First-principles data

GaRh2Fe (P4/mmm)
functional: DFT-PBEsol
remark: without LO-TO splitting
ω_max(Γ): 251 cm^-1

BaSiV2O8 (P-3m1)
functional: CHGNet 0.3.0 (machine-learned potential)
remark: without LO-TO splitting
ω_max(Γ): 1046 cm^-1

Mn2Fe3Pt2Co (Pmm2)
functional: DFT-r2SCAN
remark: doubtful: it relaxed to a cell whose proportions differ from the given one's by over 8%; without LO-TO splitting
ω_max(Γ): 309 cm^-1

MoTa2Si2 (P4/mbm)
functional: PET-OMat-S (machine-learned potential)
remark: without LO-TO splitting
ω_max(Γ): 463 cm^-1

Lu2NiGa (P4/mmm)
functional: MACE-MPA-0 (machine-learned potential)
remark: without LO-TO splitting
ω_max(Γ): 123 cm^-1

ScTa2Sn4 (I4/mmm)
functional: PET-MAD-S 1.6 (machine-learned potential)
remark: without LO-TO splitting
ω_max(Γ): 205 cm^-1

PtCoRhV (Pmmm)
functional: MACE-MPA-0 (machine-learned potential)
remark: without LO-TO splitting
ω_max(Γ): 226 cm^-1

RhCdCl6 (R-3)
functional: SevenNet-0 (machine-learned potential)
remark: without LO-TO splitting
ω_max(Γ): 310 cm^-1

Ge3SnSe2Te2 (P4/mmm)
functional: PET-OMAD-S (machine-learned potential)
remark: without LO-TO splitting
ω_max(Γ): 153 cm^-1

LaKTe4 (P4/nbm)
functional: PET-OMat-S (machine-learned potential)
remark: without LO-TO splitting
ω_max(Γ): 169 cm^-1

TaTl2CsSe4 (I-42m)
functional: DFT-r2SCAN
remark: without LO-TO splitting
ω_max(Γ): 274 cm^-1

PbSi3CGe3 (P3m1)
functional: PET-OMAD-S (machine-learned potential)
remark: without LO-TO splitting
ω_max(Γ): 711 cm^-1

CrVTa3N5 (R3m)
functional: PET-OMat-S (machine-learned potential)
remark: without LO-TO splitting
ω_max(Γ): 618 cm^-1

CS2 (P42/mnm), at 6 GPa
functional: r2SCAN+D3(BJ)
remark: without LO-TO splitting
ω_max(Γ): 1550 cm^-1
experimental value: CS2 (Cmce) at ambient pressure: highest zone-centre phonon 1530 cm⁻¹ (ATR infrared)

Ir3PdCa2Ge2P2 (C2)
functional: PET-OMat-S (machine-learned potential)
remark: without LO-TO splitting
ω_max(Γ): 368 cm^-1

Rh3Co4Pt (Pmm2)
functional: SevenNet-0 (machine-learned potential)
remark: without LO-TO splitting
ω_max(Γ): 244 cm^-1